{"compound": "MnInBr3", "space_group": "Pnma", "method": "r2SCAN+U", "net spin moment [μ_B/atom]": 0.00}
{"compound": "CaTe3Tl4", "space_group": "#140", "method": "r2SCAN+rVV10", "net spin moment [μ_B/atom]": 0.00}
{"compound": "Ba2MgO6Pu", "space_group": "#225", "method": "r2SCAN", "remark": "the magnetic order is undecided", "net spin moment [μ_B/atom]": 0.00}
{"compound": "Cl7FeTe", "space_group": "#1", "method": "r2SCAN+rVV10", "net spin moment [μ_B/atom]": 0.00}
{"compound": "ordered Cs0.5Rb0.5ScBr3", "space_group": "#187", "method": "r2SCAN+rVV10", "net spin moment [μ_B/atom]": 0.00}
{"compound": "Cs2CuF6Tl", "space_group": "#65", "method": "r2SCAN+rVV10", "net spin moment [μ_B/atom]": 0.00}
{"compound": "Rb2Hg5S6", "space_group": "F222", "method": "r2SCAN", "net spin moment [μ_B/atom]": 0.00}
{"compound": "MgNa3O5V", "space_group": "#12", "method": "r2SCAN", "net spin moment [μ_B/atom]": 0.00}
{"compound": "K3O13U4", "space_group": "#107", "method": "r2SCAN+U", "net spin moment [μ_B/atom]": 0.00}
{"compound": "Ba2H6Pt", "space_group": "#139", "method": "HSE06", "net spin moment [μ_B/atom]": 0.00}
{"compound": "AgBr3Cs", "space_group": "#221", "method": "r2SCAN", "net spin moment [μ_B/atom]": 0.00}
{"compound": "PuNi3-type GdFe3", "space_group": "R-3m", "observed": "net moment 0.403 μB/atom (at 2 K, by SQUID magnetometry, on a polycrystal)", "method": "r2SCAN", "net spin moment [μ_B/atom]": 0.15}
{"compound": "FeO2Rb", "space_group": "#33", "method": "r2SCAN", "net spin moment [μ_B/atom]": 0.00}
{"compound": "Tl2Ra2O5", "space_group": "Ima2", "method": "r2SCAN", "net spin moment [μ_B/atom]": 0.00}
{"compound": "Zn(OH)2", "space_group": "P212121", "method": "r2SCAN", "net spin moment [μ_B/atom]": 0.00}
{"compound": "Cl6Cs2Po", "space_group": "#225", "method": "r2SCAN+rVV10", "net spin moment [μ_B/atom]": 0.00}
{"compound": "BiPoRh", "space_group": "#198", "method": "r2SCAN+rVV10", "net spin moment [μ_B/atom]": 0.00}
{"compound": "LiNa2Ni3O8", "space_group": "#166", "method": "r2SCAN+U", "remark": "the magnetic order is undecided", "net spin moment [μ_B/atom]": 0.07}
{"compound": "CoNi6Pd", "space_group": "#123", "method": "r2SCAN", "net spin moment [μ_B/atom]": 0.84}
{"compound": "F2O3SeTh", "space_group": "#2", "method": "r2SCAN+rVV10", "net spin moment [μ_B/atom]": 0.00}
{"compound": "Ruddlesden-Popper FeO4Sr2", "method": "r2SCAN+rVV10", "remark": "the magnetic order is undecided", "net spin moment [μ_B/atom]": 0.54}
{"compound": "CdRbSb", "space_group": "#129", "method": "r2SCAN+rVV10", "net spin moment [μ_B/atom]": 0.00}
{"compound": "CoGa2", "space_group": "#65", "method": "PBE", "net spin moment [μ_B/atom]": 0.00}
{"compound": "KSbSr", "space_group": "#129", "method": "PBE", "net spin moment [μ_B/atom]": 0.00}